At the r2SCAN+U level, La2NiTiO6 (lanthanum nickel titanium oxide) in #14 shows a highest magnetic moment on any atom of 1.64 Bohr magnetons and an energy by which FM order is favored over the best competing order of -72 meV per magnetic atom. When it is measured, the ordered moment is 2.05 μB (for Ni, 1.5 K, neutron powder diffraction).

At the r²SCAN level, monoclinic PbGeO3 shows a net magnetization of 0.00 μB/atom.

At the r²SCAN level, CsLi2Mg2Sn2 in R-3m shows a calculated energy gap of 0.00 eV.

At the r²SCAN level, CsLiWO4 (cesium lithium tungsten oxide) in #216 shows a volume of 21.5 Å3/atom.

According to r²SCAN, Ca2SiB7 in #65 has a heat of formation of -0.48 eV/atom.

At the r²SCAN level, Sc3Hg4C (scandium mercury carbide) in #11 shows a highest magnetic moment on any atom of 0.06 Bohr magnetons, a magnetization of 0.03 T, an abs(P(E_F)) of 3 % and an energy by which FM order is favored over the best competing order of 2 meV per magnetic atom.

At the r²SCAN level, KAuO2 (potassium gold oxide) in #64 shows a volume of 16.5 Å3/atom. Measurements on KAuO2 (Pmmm) find a volume of 15.75 Å³/atom (diffraction).

According to r²SCAN, Cr5O8 (chromium oxide) in #2 has a mass density of 5.10 g/cm^3.

At the r²SCAN level, Mn4Al11 in P-1 shows a net magnetization of 0.14 μB/atom.

According to r²SCAN, Lu2NpSc2Pt5 in Cmcm has a heat of formation of -1.26 eV/atom.

At the r²SCAN level, Hf2CuZn in Fm-3m shows a heat of formation of -0.14 eV/atom.

At the LAK level, Sr2CaP2 (strontium calcium phosphide) in #164 shows a net magnetization of 0.00 μB/atom.

At the r2SCAN+U level, Cu2CrVO4 (copper chromium vanadium oxide) in #10 (remark: the magnetic order is undecided) shows a net magnetization of 0.00 μB/atom.

According to DD-r2SCANH with spin-orbit coupling, KNbWO6 (potassium niobium tungsten oxide) in #143 has a calculated energy gap of 6.59 eV.

At the PBE level, Ti3Ni4Sb4 (titanium nickel antimonide) in #215 shows a heat of formation of -0.54 eV/atom.

At the r²SCAN level, ScV2B4C in #194 (ISPIN = 1) shows a bulk modulus B of 251 GPa.

At the r²SCAN level, PbCu2O2 in P21/c shows a heat of formation of -0.78 eV/atom.

At the r²SCAN level, Eu2Si2O7 in C2/m shows a volume of 13.6 Å3/atom.

According to PBE, Rb2NaAlAs2 (rubidium sodium aluminum arsenide) in #72 has a net magnetization of 0.00 μB/atom.

At the r²SCAN level, Li4Co5O10 (lithium cobalt oxide) in #166 shows a heat of formation of -1.64 eV/atom.

According to r2SCAN+U, CoO (cobalt oxide) in #5 (remark: the magnetic order is undecided) has a net magnetization of 0.01 μB/atom.

At the HSE06 level, NaSnN (sodium tin nitride) in #186 shows a calculated smallest direct gap of 2.17 eV.

According to r2SCAN+rVV10, CsFeZrSe3 (cesium iron zirconium selenide) in #63 has a net magnetization of 0.50 μB/atom.

According to r²SCAN, Ag2WS4 (silver tungsten sulfide) in #121 has a heat of formation of -0.39 eV/atom.